First-principles data

LDA gives rutile WO2 (P42/mnm) (+2.4% biaxial strain in the (001) plane, other dimensions held) a strain energy per atom of 31.06 meV/atom and an average in-plane stress (σxx + σyy)/2 (tensile > 0) of 18.25 GPa.
LDA gives Au5Ga (No. 155) (remark: doubtful: it includes the strain energy of another functional's geometry) a formation enthalpy of -0.1 eV per atom.
Measurements on unstrained RbBe2BO3F2 (R32) find an optical gap of 7.75 eV (UV absorption edge). PBE0@PBE predicts that RbBe2BO3F2 (No. 155) (-2.4% (0001) biaxial strain) has a calculated smallest direct gap of 8.522 eV.
PBE predicts that Sc2ZnSnO6 (No. 187) has a formation enthalpy of -2.3 eV per atom.
PBE predicts that Na2SeO4 (No. 70) (+0.8% axial strain in the [001] direction) has a longest O–neighbour distance in the first coordination sphere of 1.676 Å and a mean ε_trans of -0.193 %.
PET-OMAD-S (machine-learned potential) gives SnGe2C2 (No. 160) a formation enthalpy of 0.8 eV per atom.
PBEsol gives MgW (Cmmm) (-3% biaxial strain in the (010) plane) an a-axis length of 3.254 Å, a lattice parameter b of 4.303 Å, a c-axis length of 4.557 Å, a theoretical density of 10.83 g/cc, a mean nearest-neighbour (NN) spacing of 2.698 Å and a d_min(Mg–first shell) of 2.698 Å.
CHGNet 0.3.0 (machine-learned potential) gives CdZn2O3 (No. 8) (+1.5% axial strain in the [100] direction) a strain energy per atom of 0.711 meV/atom and a tension-positive uniaxial stress of 1.116 GPa.
PBE gives cubic RbPbCl3 (pressurized to 1 GPa) a harmonic mean of the directional hole effective masses of 0.189 m₀.
LDA gives IrPt (No. 166) (in the IrCo lattice) a mean nearest-neighbour (NN) spacing of 2.548 Å and an average nearest-neighbor distance at the 12-coordinate Pt site of 2.580 Å.
PET-OMAD-S+D3(BJ) (machine-learned potential) gives InGa2Sb3 (I-4m2) a lowest optical-branch frequency at the BZ center (negative for an imaginary mode) of 38.90 cm-1.
revTPSS gives Sn2BiNbO6 (No. 25) (remark: doubtful: it includes the strain energy of another functional's geometry) a formation enthalpy of -1.6 eV per atom.
PBE+D4 gives a freestanding sheet of As2S3 a conduction band minimum below the vacuum level of 3.8 eV.
PET-OMAD-S+D3(BJ) (machine-learned potential) predicts that InGa3Se4 (P3m1) (+2.4% uniaxial strain along [11-20]) (remark: without LO-TO splitting) has a highest-frequency Γ mode without LO–TO splitting of 296 cm-1.
HSE06@PBE gives K2PtC2 (No. 164) (shear strain of +3.6% between the [11-20] and [1-100] directions) a calculated energy band gap of 1.6 eV.
PBEsol gives InAlN2 (P3m1) a volume per atom of 13 Å^3/atom.
PBE predicts that Hf4NiGa5 (No. 83) has an a-axis length of 6.592 Å and a c-axis length of 4.002 Å.
PBEsol gives LiSr2ReO6 (P4/mmm) (P4/mmm order with 67% unlike pairs) an energy relative to the Fm-3m ordering of 197.4 meV/atom.
HSE06 predicts that TlGaSeTe (No. 8) has a calculated energy band gap of 0.5 eV.
PET-OMat-S (machine-learned potential) gives Co3Pt2Si10 (No. 139) a formation enthalpy of -0.5 eV per atom.
rSCAN predicts that ScY2InO6 (No. 146) (remark: doubtful) has a harmonic mean of the directional hole effective masses of 3.154 m₀.
PBEsol gives Cu2RhPt (P3m1) a net spin moment of 0.1 μB/atom.
PBE gives Sc2CS (P3m1) (-0.75% biaxial strain in the (0001) plane) a volume per atom of 20 Å^3/atom.
PBE gives CsLaSn2O6 (No. 121) an electron effective mass of 0.26 m₀.